Within RPBE, rock-salt LaP [Fm3̄m] is found to have a ΔHf of -1.59 eV/atom. In the lab, it shows a formation enthalpy of -1.57 eV/atom (NaCl type).
pyrite-type OsTe₂ was studied in revPBE, where its ΔHf equals -0.02 eV/atom.
ZnHo₂BaO₅ [Pnma] was studied in revPBE+D3, where its ΔHf equals -2.91 eV/atom.
Within r2SCANh, Nb5Ga3 [I4/mcm] is found to have a ΔHf of -0.46 eV/atom. Experiment gives it a formation enthalpy of -212 kJ/mol (give or take 0.018, by direct synthesis calorimetry).